First-principles data

Compound; Space group; Case; Theory; Remark; Result; expt.
CsScC2S6; R-3; -; DFT-PBEsol; -; "hole mass (harmonic mean over directions) 1.206 m_e; shear modulus (Hill average) 8.62 GPa; Young's modulus (Hill average) 23.16 GPa; elastic constant C11 43.94 GPa; elastic constant C12 14.54 GPa"; -
GeSi3; Cc; +3% uniaxial strain along [100]; DFT-PBEsol; -; "density of states within about 0.2 eV of the Fermi level 0.153 states/eV per atom; energy relative to the unstrained cell 6.829 meV/atom; uniaxial stress, positive in tension 3.932 GPa"; -
vanadium ruthenium cobalt silicide VRuCoSi3; R3m; -2% equibiaxial strain in (0001); DFT-r2SCAN; -; "density of states within about 0.2 eV of the Fermi level 0.510 states/eV per atom; energy relative to the unstrained cell 11.63 meV/atom; mean in-plane stress, positive in tension -6.933 GPa"; -
yttrium palladium magnesium germanide YPdMgGe2; I-4m2; -; DFT-HSE06; -; lowest optical phonon at the zone centre (negative if imaginary) 91.27 cm⁻¹; -
CuGa3As2Te2; P-4m2; -; PET-OMat-S (machine-learned potential); -; volume 26.0 Å³/atom; -
In3Te4; R-3m; -1.5% uniaxial strain along [1-100]; HSE06+D3(BJ); -; volume 28.9 Å³/atom; -
intermetallic BaRu2Sn2; I4/mmm; -; DFT-r2SCAN; -; density of states within about 0.2 eV of the Fermi level 0.372 states/eV per atom; -
lithium copper gallium fluoride Li2CuGaF6; C2/m; -; PBEsol+D3(BJ); -; "lowest optical phonon at the zone centre (negative if imaginary) 51.82 cm⁻¹; mean electronic relative permittivity 2.445; long-wavelength refractive index (mean over directions) 1.564"; -
ordered In0.25Ga0.25Al0.5P; P-42m; under uniaxial strain of +2.4% in the [001] direction; PET-OMAD-S (machine-learned potential); without LO-TO splitting; highest zone-center phonon 410 cm-1; -
VIr2Zn; P4/mmm; +2% biaxial strain in the (001) plane; r2SCAN+rVV10; -; "density of states within about 0.2 eV of the Fermi level 0.769 states/eV per atom; mean Fermi velocity 4.522 10⁵ m/s"; -
MgCdAs4; P2221; 2 + 2 superlattice; PET-OMat-S (machine-learned potential); -; "shear modulus (Hill average) 15.61 GPa; Young's modulus (Hill average) 40.57 GPa; Poisson's ratio (Hill average) 0.299; longitudinal speed of sound in a polycrystal 3.406 km/s; transverse speed of sound in a polycrystal 1.824 km/s; elastic Debye temperature 205.4 K"; -
intermetallic Ta3VPd4; I4mm; -; DFT (LDA); -; calculated band gap 0.00 eV; -
lithium silver oxide LiAg3O2; Pn-3m; -; DFT-HSE06; doubtful: it includes the strain energy of another functional's geometry; formation energy -0.19 eV/atom; -
potassium lithium sulfide KLiS; P-6m2; -; HSE06+BSE; -; "binding energy of the lowest direct exciton 0.499 eV; energy of the lowest bright exciton 3.249 eV; refractive index at 589 nm with excitons 2.157"; -
magnetite (ferroferric oxide); -; -; DFT-HSE06; -; volume 10.8 Å³/atom; volume 10.58 Å³/atom (293 K, diffraction)
hafnium zirconium platinum selenide HfZrPtSe6; P3m1; -1% equibiaxial strain in (0001); optPBE-vdW; -; "energy relative to the unstrained cell 2.240 meV/atom; mean in-plane stress, positive in tension -1.402 GPa"; -
HfSn2S6; R-3; -; PET-OMat-S+D3(BJ) (machine-learned potential); -; "shear modulus (Hill average) 23.52 GPa; Young's modulus (Hill average) 59.24 GPa; elastic constant C11 122.5 GPa; elastic constant C12 38.15 GPa; elastic constant C13 15.44 GPa; elastic constant C33 42.88 GPa"; -
molybdenum carbide Mo3C2; R-3c; -; DFT-PBEsol; -; density of states within about 0.2 eV of the Fermi level 0.722 states/eV per atom; -
HfAlC2; P4/mmm; -; DFT-PBEsol; -; elastic Debye temperature 542.2 K; -
chalcopyrite copper indium sulfide; -; -1.5% equibiaxial strain in (001); PET-MAD-S 1.6 (machine-learned potential); -; "energy relative to the unstrained cell 1.780 meV/atom; mean in-plane stress, positive in tension -0.913 GPa"; -
intermetallic Ta4Mo; R-3m; -; DFT-HSE06; -; "density of states within about 0.2 eV of the Fermi level 0.841 states/eV per atom; shear modulus (Hill average) 78.89 GPa; Young's modulus (Hill average) 211.2 GPa; elastic constant C11 315.8 GPa; elastic constant C12 182.8 GPa; elastic constant C13 151.8 GPa"; -
Rb2NaInI4; P2/m; -; DFT-HSE06; -; calculated smallest direct gap 3.596 eV; -
cesium gold cadmium telluride CsAuCdTe2; Cmme; -; DFT-HSE06; -; "lattice constant a 7.158 Å; lattice constant b 15.14 Å; lattice constant c 7.059 Å; density 6.057 g/cm³; mean distance to the nearest neighbour 2.940 Å"; -
HgSnF6; R-3; on the lattice of HgPbF6; DFT-r2SCAN; -; "mean distance to the nearest neighbour 2.021 Å; mean distance from the Sn site to its 6 nearest neighbours 1.980 Å"; -